Simulation summary

Crystal & Symmetry & System & Functional & Remark & Result & measured \\
\hline
Ba2Ag & I4/mmm & - & PBEsol & - & formation energy -0.2 eV/atom & - \\
LiIrTe2 & P63/mmc & - & r2SCAN & - & lowest optical phonon at the zone centre (negative if imaginary) -64.07 cm⁻¹ & - \\
HgZn4O5 & I4/m, #87 & - & HSE06 & - & volume 11 Å³/atom & - \\
Ga3In2As2Sb3 & R3m, #160 & - & HSE06 & - & calculated band gap 0.0 eV & - \\
Cd3MgS4 & P3m1, #156 & +3% uniaxial strain parallel to [0001] & PBEsol & - & calculated band gap 1.3 eV & - \\
Cd3MgSe4 & R3m, #160 & - & HSE06 & - & calculated smallest direct gap 1.820 eV & - \\
Cd3BeTe4 & P3m1, #156 & - & SevenNet-0 (machine-learned potential) & - & lowest optical phonon at the zone centre (negative if imaginary) 22.00 cm⁻¹ & - \\
WVTi & P4/nmm, #129 & - & HSE06 & - & calculated band gap 0.0 eV & - \\
SnCu2MgSe4 & I-4, #82 & - & PBEsol+D3(BJ) & - & volume 23 Å³/atom & - \\
WSTe & P-6m2, #187 & - & r2SCAN+D3(BJ) & - & formation energy -0.5 eV/atom & - \\
InAgSe2 & R-3m, #166 & (11-20) plane strained biaxially by -1.5% & MACE-MPA-0 (machine-learned potential) & - & volume 23 Å³/atom & unstrained InAgSe2 (I-42d): volume 27.27 Å³/atom (diffraction) \\
Al2MgO4 spinel & - & (110) plane strained biaxially by -3% & rigid-ion Morse (force field) & - & volume 9 Å³/atom & unstrained Al2MgO4 (Fd-3m): volume 9.42 Å³/atom (diffraction) \\
CsHSe & R3m, #160 & - & RPA@r2SCAN & doubtful: it includes the strain energy of another functional's geometry & formation energy -0.9 eV/atom & CsHSe (Pm-3m): formation enthalpy -36.7 kcal/mol, or -0.53 eV/atom (298 K) \\
LuCaNaH6 & P-6, #174 & - & r2SCAN & - & formation energy -0.6 eV/atom & - \\
Zn4BeSe5 & R3m, #160 & - & PBEsol & - & bulk modulus 67 GPa & - \\
ZnPb2SSe2 & Imm2, #44 & - & PBEsol & - & volume 24 Å³/atom & - \\
Ni6Ge2Si & P-62m, #189 & (0001) plane strained biaxially by -1% & HSE06 & - & calculated band gap 0.0 eV & - \\
HfZn2SiO6 & R3, #146 & - & r2SCAN & - & lowest optical phonon at the zone centre (negative if imaginary) 66.54 cm⁻¹; mean electronic relative permittivity 4.146; long-wavelength refractive index (mean over directions) 2.036; birefringence (extraordinary less ordinary index) -0.031 & - \\
L10 FePt & P4/mmm & at 12 GPa & GW (G₀W₀@PBEsol) & - & calculated band gap 0.0 eV & - \\
Ba4N2FBr & R-3m, #166 & - & PBEsol & - & volume 25 Å³/atom & - \\
Al2GaLa2Ge & P-6m2, #187 & (0001) plane strained biaxially by +0.5% & HISS+SOC & - & volume 24 Å³/atom & - \\
LiRh3Ca2 & R-3m, #166 & - & HSE06 & - & net magnetic moment 0.3 μB/atom & - \\
SiTeS & Ima2 & - & r2SCAN+D3(BJ) & doubtful: the cell and its end members may not have kept one structure & energy of mixing from SiS2 and SiTe2 in the Ibam structure 32.82 meV/atom & - \\
NiCu2Y6Mg3 & Cmmm, #65 & (010) plane strained biaxially by -0.5% & HSE06 & - & density of states within about 0.4 eV of the Fermi level 0.561 states/eV per atom & - \\